DFT results

Be1 Se2 Zn1 in No. 33 by HSE06 => atomic volume 19.9 A^3/atom
Ge1 Mg3 S4 Sc2 in No. 12 by r²SCAN => atomic volume 18.7 A^3/atom
Bi3 O11 Ti3 in No. 201 by r²SCAN => atomic volume 11.8 A^3/atom
Na1 O4 Ti2 in No. 227 by r²SCAN => atomic volume 11.5 A^3/atom [observed: Na1 O4 Ti2 (Pnma): volume 10.51 Å³/atom (diffraction)]
GdMgBO4 in Pnma by r²SCAN => atomic volume 10.8 A^3/atom
Se1 Te1 Zn2 in No. 160 by r2SCAN+rVV10 => atomic volume 25.2 A^3/atom
Cu2 Mo4 O13 in No. 2 by r²SCAN => atomic volume 14.3 A^3/atom
Pt2SnSb in P21/m by r²SCAN => atomic volume 19.8 A^3/atom
Co1 Fe2 Pt1 in No. 123 by r²SCAN => atomic volume 12.7 A^3/atom
Ga1 N4 Sb1 Zn2 in No. 31 by r²SCAN => atomic volume 12.5 A^3/atom
Al1 Pt2 Si1 in No. 31 by r²SCAN => atomic volume 15.2 A^3/atom
As3 C8 Sn3 Ta3 Ti9 in No. 6 by PBEsol => atomic volume 13.7 A^3/atom